InY5 (Amm2, orthorhombic) by r2SCAN meta-GGA -> largest spin moment within a sphere 0.31 μB
Ga4CuPdY2 (Amm2, orthorhombic) by r2SCAN meta-GGA -> electrons per atom (filled shells, Y 4d) 2.1, band centre from the Fermi level (filled shells, Y 4d) -2.59 eV, electrons per atom (filled shells, Pd 4d) 9.2, band centre from the Fermi level (filled shells, Pd 4d) -3.71 eV, electrons per atom (filled shells, Cu 3d) 9.7, band centre from the Fermi level (filled shells, Cu 3d) -3.50 eV
Ag2NiLa6 (P2_1/c, monoclinic) by r2SCAN meta-GGA -> electrons per atom (filled shells, Ag 4d) 9.7, band centre from the Fermi level (filled shells, Ag 4d) -5.27 eV
Ni4TiZrHfAs4 (Pm, monoclinic) by r2SCAN meta-GGA -> nearest neighbours (Ni–As) 2.33 Å, nearest neighbours (Zr–As) 2.60 Å, nearest neighbours (Ti–As) 2.66 Å, nearest neighbours (Hf–As) 2.69 Å
C18H14ClN3O3 (P-1, triclinic) by HSE06 hybrid DFT -> calculated least direct gap 4.18 eV, calculated band gap with spin-orbit coupling 4.18 eV
MoCuTeO6 (P-42_1m, tetragonal) by r2SCAN+rVV10 -> net moment 0.1 μB/atom
Cs3PuO4(OH)2·3H2O (C2/c, monoclinic) by r2SCAN+U -> volume 14 Å³/atom; vs experiment: volume 13.76 Å³/atom (293 K, diffraction)
Pt3La2 (Cmce, orthorhombic) by r2SCAN meta-GGA -> nearest neighbours (Pt–Pt) 2.73 Å, nearest neighbours (La–Pt) 3.01 Å
LaBaB12 (P4/mmm, tetragonal) by r2SCAN meta-GGA (remark: metallic, and in good metals electrons carry most of the heat) -> bulk over shear modulus 1.16, longitudinal sound speed 8.87 km/s, transverse sound speed 5.61 km/s, mean sound speed 6.18 km/s, Debye temperature 836 K, minimum lattice thermal conductivity 2.3 W/(m K)
PbPdI4O12 (P1, triclinic) by r2SCAN meta-GGA -> volume 16 Å³/atom
ZnAu2AgCa2 (Ibam, orthorhombic) by r2SCAN meta-GGA -> calculated band gap with spin-orbit coupling 0.00 eV
Sr3PtIn (C2/m) by r2SCAN meta-GGA -> field gradient Vzz (In) -9.20 ×10²¹ V/m², field gradient's asymmetry (In) 0.48, quadrupole coupling size (In) 172 MHz, highest NQR line (In) 28.1 MHz